First-principles data

| formula | symmetry | system | experiment | functional | remark | result |
|---|---|---|---|---|---|---|
| CdTe | C2 | ε_biaxial = -1.5%, strain plane (10-10) | - | DFT (PBE) | - | cell length b 4.535 Å; lattice parameter c 10.28 Å |
| Li₂ClF | P4/mmm | (110) face, thickness t = 11.8 Å | - | HSE06+D3(BJ) | - | theoretical min. direct gap 7.679 eV |
| Mg₃Zn₃TeSe₅ | P31m | substitutional Sb on the Se site (next to 1 Mg and 3 Zn), 20% Sb substitution | - | DFT (r2SCAN) | doubtful: the moment doesn't fit the electron count, so bands are partly filled on this k-mesh | M_tot per cell 0.571 μB; maximum local spin moment 0.127 μB |
| S phase (MgCuAl₂) | - | neutral Al vacancy defect, vs. pure elements, 32 atoms/cell | - | PET-OMat-S (machine-learned potential) | - | formation enthalpy 1.38 eV |
| Ge | P6₃/mmc | (0001) face, thickness t = 7.4 Å | Ge (Fd-3m): work function 5.02 eV (photoemission) | WC | - | workfunction 3.65 eV |
| Cs2NiO2 | I4/mmm | (110) surface, 9.2 Å film | - | DFT (PBEsol) | - | specific surface energy 0.16 J m-2 |
| ZnAl | R-3m | (11-20) face, thickness t = 8.6 Å | - | DFT (PBE) | doubtful: the k-mesh, or the interpolation on it, may be too coarse | N(E) within ~0.2 eV of EF 0.340 states/eV per atom |
| β-Si₃N₄ | - | - | Si3N4 (amorphous): band gap 5.0 eV (298 K) | hybrid DFT (HSE06) | - | theoretical largest eigenvalue gap in the neighborhood of the Fermi level 5.839 eV; theoretical highest occupied to lowest unoccupied eigenvalue gap 5.839 eV |
| antifluorite Na₂S | Fm-3m | (110) face, thickness t = 7.0 Å | - | HSE06@PBE | - | EA 2.29 eV |
| Mg3ZnSe3Te | P1 | - | - | PET-OMat-S+D3(BJ) (machine-learned potential) | - | B0 47 GPa |
| ordered HfS₀.₅SeTe₀.₅ | Pm | two-dimensional crystal, 1-layer | - | PBE+D3(BJ) | doubtful | N(E) within ~0.2 eV of EF 0.100 states/eV per atom |
| defect chalcopyrite CdGa₂Se₄ | I-4 | - | - | DFT (PBE) | - | E_f -0.63 eV per atom |
| ordered Sn₀.₅Ge₀.₅SSe | Pm | - | - | r2SCAN+rVV10 | doubtful: it includes the strain energy of another functional's geometry | E_f -0.35 eV per atom |
| Ca₁₂N₄AsP₃ | Pm | - | - | DFT (PBEsol) | - | direction-averaged hole mass mh (harmonic mean) 0.375 m₀; mixing enthalpy with respect to Pnma Ca₃NAs and Pnma Ca₃NP 1.638 meV/atom |
| YCl | R-3m | two-dimensional crystal, thickness of 2 layers | - | DFT-LDA | - | N(E) within ~0.2 eV of EF 1.755 states/eV per atom |
| ordered Sn₁.₅Ge₁.₅N₄ | R-3m | neutral Ge-on-Sn antisite defect, cell size N_atoms = 28 | - | PBEsol0 | - | theoretical largest eigenvalue gap in the neighborhood of the Fermi level 2.432 eV; theoretical highest occupied to lowest unoccupied eigenvalue gap 2.432 eV |
| HfTe3 | - | neutral Hf vacancy in a sheet, 32-atom cell, Hf-rich | - | DFT (r2SCAN) | doubtful: it includes the strain energy of another functional's geometry | formation enthalpy 4.33 eV |
| TiMoSi₄ | F222 | (110) face, thickness t = 4.0 Å | - | DFT (PBE) | doubtful: it includes the strain energy of another functional's geometry | specific surface energy 1.87 J m-2 |
| alpha-YC₂ | - | (100) face, thickness t = 9.1 Å | - | PET-OMat-S (machine-learned potential) | - | specific surface energy 1.14 J m-2 |
| Ni₂SbPS₆ | P31m | two-dimensional crystal, thickness of 2 layers | - | DFT (r2SCAN) | doubtful | workfunction 5.67 eV |
| ordered In₀.₂Ga₀.₂Al₀.₆As | R3m | (11-20) face, thickness t = 8.2 Å | - | hybrid DFT (HSE06) | - | theoretical min. direct gap 2.080 eV |
| In2Al2PAs3 | Cm | (010) surface, 4.1 Å film | - | DFT-LDA | - | ionization potential 5.64 eV |
| double perovskite Cs₂AgInBr₆ | - | - | optical gap 2.36 eV (powder, diffuse reflectance) | hybrid DFT (HSE06) | doubtful | theoretical largest eigenvalue gap in the neighborhood of the Fermi level 1.171 eV |
| AgLiCl₂ | R-3m | (10-10) face, thickness t = 6.5 Å | - | DFT (PBEsol) | - | specific surface energy 0.28 J m-2 |